First-principles data

- InGaSe2, sheet: GGA-PBE lattice constant a 3.939 Å, mean distance to the nearest neighbour 2.592 Å, height between the outermost atoms 5.125 Å
- Hf2 Si4 Ti1 Zr1 (No. 25): GGA-PBEsol lattice constant a 3.760 Å, lattice constant b 7.515 Å, lattice constant c 4.714 Å, density 7.585 g/cm³, mean distance to the nearest neighbour 2.651 Å
- Ge1 Li8 O6 (No. 185): GGA-PBEsol lattice constant a 5.483 Å, lattice constant c 10.71 Å, density 2.669 g/cm³, mean distance to the nearest neighbour 1.883 Å; vs experimental value: a = 5.501, c = 10.722 Å (diffraction)
- Hf2 O8 Si1 Sn1 (No. 2), -1% isotropic strain within the (010) plane: GGA-PBEsol lattice constant a 4.644 Å, lattice constant b 5.538 Å, lattice constant c 5.486 Å, density 7.986 g/cm³, mean distance to the nearest neighbour 1.899 Å, shortest distance from O to its first shell of neighbours 1.796 Å